DFT results

With DFT (r2SCAN), we obtain for L12 ZrRh3 an average volume per atom of 15.2 Å3/atom. Measurements on ZrRh3 (Pm-3m) find a volume of 15.14 Å³/atom (diffraction).
Calculations on Al3SbSe4 (P21/m, no. 11) with r2SCAN+rVV10 yield an average volume per atom of 26.9 Å3/atom.
With r2SCANh, we obtain for Pb2ZrSnO6 (R3m, no. 160) an average volume per atom of 14.1 Å3/atom.
Calculations on PtBe5 (P63mc, no. 186) with DFT (r2SCAN) yield an average volume per atom of 8.8 Å3/atom.
Calculations on Sm2O3 (C2/m, no. 12) with DFT-PBE yield an average volume per atom of 15.3 Å3/atom. In the lab, Sm2O3 (C2/m) shows a volume of 14.97 Å³/atom (diffraction).
Calculations on ZrCo4Au (F-43m, no. 216) with DFT (r2SCAN) yield an average volume per atom of 13.4 Å3/atom.
Calculations on Ba3AsAt3 (Pmmm) with DFT (r2SCAN) yield an average volume per atom of 48.6 Å3/atom.
Calculations on LiBaPdAl (P4/nmm, no. 129) with DFT-PBE yield an average volume per atom of 28.6 Å3/atom.
With r2SCAN+rVV10, we obtain for As2O3 (Cc, no. 9) an average volume per atom of 15.9 Å3/atom. Experiment gives As2O3 (P21/c) a volume of 15.74 Å³/atom (diffraction).
With DFT (r2SCAN), we obtain for NaLaO2 (C2/m, no. 12) an average volume per atom of 16.4 Å3/atom.
With DFT (r2SCAN), we obtain for La4Ga9Ge (Amm2, no. 38) an average volume per atom of 22.3 Å3/atom.
With r2SCAN+U+rVV10, we obtain for TlMnO(OH)3 (C2) an average volume per atom of 10.9 Å3/atom.
Calculations on WOCl3 (C2/m, no. 12) with DFT-PBE yield an average volume per atom of 28.3 Å3/atom.
With DFT (r2SCAN), we obtain for BaFe2O4 (Cmc21, no. 36) an average volume per atom of 15.4 Å3/atom. Measurements on it find a volume of 15.47 Å³/atom (diffraction).
With DFT-PBE, we obtain for PrAsS (Pnma, no. 62) (NSP calculation) an average volume per atom of 23.4 Å3/atom.
With r2SCAN+U, we obtain for Mg2Mn3O8 (R-3m, no. 166) an average volume per atom of 10.9 Å3/atom.
With DFT-PBE, we obtain for FeRhAs (Pnma, no. 62) an average volume per atom of 14.2 Å3/atom.
Calculations on MgF2·4H2O (I4/m, no. 87) with r2SCAN+D3 yield an average volume per atom of 8.4 Å3/atom.
Calculations on Hf3Ir2PdAl3 (P-62m, no. 189) with DFT (r2SCAN) yield an average volume per atom of 17.0 Å3/atom.
With DFT (r2SCAN), we obtain for BaB2O3F2 (Pnc2, no. 30) an average volume per atom of 10.7 Å3/atom.
With HSE06+D3, we obtain for BiCl3 (R-3) an average volume per atom of 30.3 Å3/atom. When BiCl3 (Pna21) is measured, the volume is 27.58 Å³/atom (diffraction).
With r2SCAN+rVV10, we obtain for PdS2Cl6 (P-1, no. 2) an average volume per atom of 24.9 Å3/atom.
With r2SCANh, we obtain for galena (PbS) (Fm-3m, no. 225) an average volume per atom of 26.6 Å3/atom. Experimentally, it has a volume of 25.98 Å³/atom (200 K, diffraction).
Calculations on RbNaFe2O4 (P21, no. 4) with DFT (r2SCAN) yield an average volume per atom of 15.1 Å3/atom.
With DFT (r2SCAN), we obtain for V2Bi (I4/mmm, no. 139) an average volume per atom of 19.6 Å3/atom.
With DFT-PBE, we obtain for KMgAs (P4/nmm, no. 129) an average volume per atom of 27.4 Å3/atom.
With rev-vdW-DF2, we obtain for MgF2 (P42/nmc) an average volume per atom of 10.8 Å3/atom. Measurements on MgF2 (P42/mnm) find a volume of 10.87 Å³/atom (diffraction).
Calculations on AgTaO3 (Pnma) with DFT (r2SCAN) yield an average volume per atom of 12.1 Å3/atom. Experimentally, AgTaO3 (R3c) has a volume of 12.10 Å³/atom (diffraction).
With HSEsol, we obtain for BaMgO2 (I-42d, no. 122) an average volume per atom of 15.8 Å3/atom.
Calculations on AlAsO4 (Pnc2, no. 30) with DFT (r2SCAN) yield an average volume per atom of 8.8 Å3/atom. In the lab, AlAsO4 (P3121) shows a volume of 13.63 Å³/atom (293 K, diffraction).
With DFT (r2SCAN), we obtain for Na3Cu2As2 (Pm, no. 6) an average volume per atom of 23.5 Å3/atom.
With DFT (r2SCAN), we obtain for ThPa2Hf2P5 (P63/mmc, no. 194) an average volume per atom of 21.1 Å3/atom.